Simulation summary

monoclinic Cu7 In1 O4 (C2/m, No. 12), +3.6% biaxial strain in the (001) plane / optB88-vdW / theoretical lowest direct bandgap: 0.813 eV
trigonal Al2 Lu1 O6 Sc1 (P3m1, No. 156) / HSEsol / theoretical lowest direct bandgap: 4.419 eV
BaCrSb2 (I4/mmm), at 3 GPa / CHGNet 0.3.0 (machine-learned potential) / average volume per atom: 28.1 Å3/atom
orthorhombic ordered AlP0.25As0.5Sb0.25 (Pmm2, No. 25), +3% biaxial strain in the (001) plane / HSE06@PBE / theoretical lowest direct bandgap: 1.475 eV
trigonal Mg2SiO4 (dimagnesium silicate) (P-3m1, No. 164), +2% uniaxial strain along [0001] / MACE-MPA-0 (machine-learned potential) (remark: without LO-TO splitting) / highest-frequency Γ mode without LO–TO splitting: 889 cm^-1 [experiment: unstrained Mg2SiO4 (Fd-3m): highest zone-centre phonon 834 cm⁻¹ (Raman)]
orthorhombic Al2 In2 N3 P1 (Pmm2, No. 25), +2.25% biaxial strain in the (001) plane, other dimensions held / LDA / density of electronic states g(E) within roughly 0.2 eV on either side of the Fermi level: 0.076 states/eV per atom
tetragonal As2 Fe2 K1 (I4/mmm, No. 139), -4.5% uniaxial strain along [110] / GGA-PBE / average volume per atom: 19.5 Å3/atom
1T-platinum(IV) selenide (P-3m1, No. 164) / PBE+D3(BJ) / density ρ: 9.877 g/cm^3 / average distance from each atom to its closest neighbor: 2.526 Å / unit cell dimension a: 3.772 Å / lattice parameter c: 4.818 Å / ⟨d⟩ from the Se site to its 3 NNs: 2.526 Å [experiment: density 9.53 g/cm³, a = 3.73, c = 5.07 Å (CdI2 type, X-ray diffraction)]
tetragonal Ho1 Os2 Sn2 (I4/mmm, No. 139), at 1 GPa / GGA-PBEsol / maximum local spin moment: 3.547 μ_B
monoclinic BaBiO3 (C2/m), -2.4% biaxial strain in the (010) plane / GGA-PBEsol / density of electronic states g(E) within roughly 0.2 eV on either side of the Fermi level: 0.037 states/eV per atom / energy relative to the unstrained structure: 14.15 meV atom⁻¹ / avg. in-plane stress (+ = tension): -5.736 GPa
MgZn5S6 (R3) / GGA-PBEsol / average volume per atom: 19.8 Å3/atom
galena (lead sulphide) (Fm-3m, No. 225), -1.5% uniaxial strain along [001] / PET-OMat-S (machine-learned potential) (remark: without LO-TO splitting) / highest-frequency Γ mode without LO–TO splitting: 74 cm^-1 [experiment: unstrained PbS (Fm-3m): highest zone-centre phonon 65 cm⁻¹ (at 300 K)]
Zn3InAlO6 (R3m), +2% biaxial strain in the (0001) plane, other dimensions held / GGA-PBE / energy relative to the unstrained structure: 9.063 meV atom⁻¹ / avg. in-plane stress (+ = tension): 6.011 GPa
tetragonal ordered InP0.5As0.5 (P-4m2, No. 115) / GFN1-xTB (tight binding) / Voigt–Reuss–Hill shear modulus: 18.64 GPa / E_Hill: 50.72 GPa / elastic stiffness constant C11: 90.83 GPa / elastic stiffness constant C12: 39.57 GPa / elastic stiffness constant C13: 51.67 GPa / elastic stiffness constant C33: 76.99 GPa
InGa3O6 (R3), on the lattice of Al3InO6 / GGA-PBE (remark: doubtful) / hole eff. mass (directional harmonic avg.): 1.486 mₑ
PtS2 (platinum disulphide), two-dimensional crystal, on the lattice of PtSe2 / GGA-PBE / min. optical phonon freq. at Γ (imag. as negative): 264.1 cm^-1
hexagonal ordered Ta0.25Nb0.75N (P-6m2, No. 187) / GGA-PBE (remark: doubtful: it includes the strain energy of another functional's geometry) / formation energy: -1.12 eV/atom
rhombohedral Au1 Zn1 (R-3m, No. 166) / MACE-MPA-0 (machine-learned potential) / formation energy: -0.14 eV/atom [experiment: Au1 Zn1 (Pm-3m): formation enthalpy -0.239 eV/atom (298 K)]
ScInN2 (P4/mmm) / GGA-PBEsol / theoretical lowest direct bandgap: 0.953 eV
VMoS2Se2 (P-6m2), +2.4% biaxial strain in the (0001) plane / PBE+D3(BJ) / density of electronic states g(E) within roughly 0.2 eV on either side of the Fermi level: 0.197 states/eV per atom / spin polarisation near the Fermi level: -27.25 % / maximum local spin moment: 0.877 μ_B / energy relative to the unstrained structure: 13.61 meV atom⁻¹ / avg. in-plane stress (+ = tension): 4.953 GPa
rhombohedral ordered Sn0.3Si0.2Ge0.5 (R3m, No. 160), +1.6% uniaxial strain along [0001] / revPBE+D3(BJ) / density of electronic states g(E) within roughly 0.2 eV on either side of the Fermi level: 0.067 states/eV per atom
cubic zirconium oxide (Fm-3m, No. 225) / r²SCAN / static k value: 39.8 [experiment: static permittivity 29.3 (cubic)]
orthorhombic B2 In1 Sb3 (Fmm2, No. 42) / rVV10 / density of electronic states g(E) within roughly 0.2 eV on either side of the Fermi level: 0.205 states/eV per atom
orthorhombic Ba3 Co2 O5 (Immm, No. 71) / PBE+U / maximum local spin moment: 2.540 μ_B